Computed values

Cs2AuSbCl6 (space group P4/mmm), at 2 GPa; PET-OMAD-S (machine-learned potential); average volume per atom: 28 A^3/atom
HfZr2TiO8 (space group Pm), +2.4% biaxial strain in the (001) plane; PET-MAD-S 1.6 (machine-learned potential); average volume per atom: 12 A^3/atom
GaNaSeTe (space group No. 156); PBE+D3(BJ); average volume per atom: 29 A^3/atom
In3AlAs4 (space group R3m); CHGNet 0.3.0+D3(BJ) (machine-learned potential); average volume per atom: 27 A^3/atom
VNbC2 (space group P-6m2), at 15 GPa; DFT-PBE; average volume per atom: 10 A^3/atom
Al6Se5S (space group No. 8); rev-vdW-DF2; average volume per atom: 25 A^3/atom
SiGe5C2 (space group P3m1); GFN1-xTB (tight binding); average volume per atom: 19 A^3/atom
α-LiAlO2 (space group R-3m); PBEsol+D3; average volume per atom: 8 A^3/atom [expt.: LiAlO2 (P41212): volume = 10.43 Å³/atom (345 K, diffraction)]
Zn5Mg3Se8 (space group No. 6); DFT-PBEsol; average volume per atom: 24 A^3/atom
CdZnSeTe (space group Pmm2), +2% biaxial strain in the (001) plane; DFT (LDA); average volume per atom: 27 A^3/atom
MoHfN2 (space group No. 164), uniaxial strain ε = +2.25% along [1-100]; PET-OMAD-S (machine-learned potential); average volume per atom: 11 A^3/atom
In5P2As3 (space group C2); DFT (LDA); average volume per atom: 27 A^3/atom
Zn2Be2STe3 (space group No. 8), +3% biaxial strain parallel to (001); MACE-MPA-0 (machine-learned potential); average volume per atom: 24 A^3/atom
Ni7FeMn6 (space group No. 123), -3% biaxial strain parallel to (001); SevenNet-0 (machine-learned potential) (remark: doubtful: it relaxed to a cell whose proportions differ from the given one's by over 8%); average volume per atom: 12 A^3/atom
Si2GeO6 (space group C2), -1.5% uniaxial strain along [100]; rigid-ion Morse (force field); average volume per atom: 14 A^3/atom
Sc5BN6 (space group R32); DFT-r2SCAN; average volume per atom: 12 A^3/atom